Benchmark for VH2P3O10 (P21/c)

### Volume
| source | value | notes |
|---|---|---|
| r2SCAN+U | 11.68 Å³/atom | calculated |
| expt. | 11.56 Å³/atom | diffraction |